Calculated properties

r²SCAN+rVV10 predicts that the WRu5(10-10) surface (P-62m) (8.2 Å film) has a work function φ of 4.5 eV.
DFT-PBEsol predicts that a neutral Mo vacancy (next to 4 Al, 2 Cu and 8 Mo) in Mo5CuAl2 (P-4m2) (32-atom cell, from the pure elements) has a formation energy E_f of 2.1 eV.
DFT-PBEsol gives RbLi2AcBiSb (C2/m) a longitudinal sound velocity vl (polycrystalline) of 2.915 km/s, an isotropic aggregate VS of 1.804 km/s and a Debye temperature from elastic constants of 186.9 K.
DFT-PBEsol gives Ge incorporated on the Bi sublattice in Cu4BiP10 (R3m) (1 in 4) a DOS within ~0.4 eV of EF of 0.150 states/eV per atom.
PBEsol+D3 predicts that the SnO2(001) surface (Pnma) (5.6 Å film) has a VBM depth below vacuum of 7.8 eV. When SnO2 (rutile, P42/mnm) is measured, the ionisation energy is 8.5 eV.
r²SCAN+SOC predicts that a neutral Al vacancy (next to 8 Al, 2 Rh and 2 Ti) in TiRh2Al8 (Immm) (33-atom cell, from the pure elements) (remark: doubtful: it includes the strain energy of another functional's geometry) has a formation energy E_f of 1.8 eV.
DFT-r2SCAN predicts that the ScNb2O6(010) surface (P21/c) (9.5 Å film) has an E_surf of 1.0 J/m2.
PET-OMat-S (machine-learned potential) gives Hf incorporated on the Ti sublattice (11-fold site) in TiMnGe (Ima2) (1 in 12) a substitutional energy of 0.1 eV.
DFT-r2SCAN predicts that the Mg2LaZn2Sn2(11-20) surface (R-3m) (4.7 Å film) has a work function φ of 3.7 eV.
HISS gives the (100) surface of Fe8Pt (I4/mmm) (4.3 Å film) a calculated VBM–CBM gap of 0.0 eV.
DFT-r2SCAN gives a neutral Y-on-Mo antisite in Chevrel-phase YMo6S8 (R-3) (30-atom cell) (remark: doubtful: the average over energy may be far from the value at the Fermi level itself, and can even change the other way) a DOS within ~0.4 eV of EF of 0.220 states/eV per atom.
DFT-PBEsol predicts that Hg incorporated on the In sublattice (next to 4 Ga and 8 In) in In6GaBi (P4/mmm) (1 in 24) (remark: doubtful) has a DOS within ~0.4 eV of EF of 0.423 states/eV per atom.
DFT-r2SCAN gives Co incorporated on the Nb sublattice in WC-type NbN (1 in 18) a DOS within ~0.4 eV of EF of 0.152 states/eV per atom.
DFT-HSE06 predicts that Se incorporated on the O sublattice (site 1 of 3) in MnZn2O3 (Cc) (1 in 18) has a calculated largest energy gap near the Fermi level of 1.466 eV, a calculated occupied-unoccupied gap of 1.466 eV, a total spin moment per cell of 0.000 Bohr magnetons and a highest spin moment of any atom of 4.241 Bohr magnetons.
GAM predicts that a neutral vacancy on the Pt sublattice (site 2 of 4) in Zr2Pt9Sn (P4/mmm) (24-atom cell) has a DOS within ~0.4 eV of EF of 0.246 states/eV per atom.
DFT-PBEsol predicts that a neutral vacancy on the C sublattice (site 3 of 4) in Ta7VC8 (P-1) (32-atom cell) has a DOS within ~0.4 eV of EF of 0.360 states/eV per atom.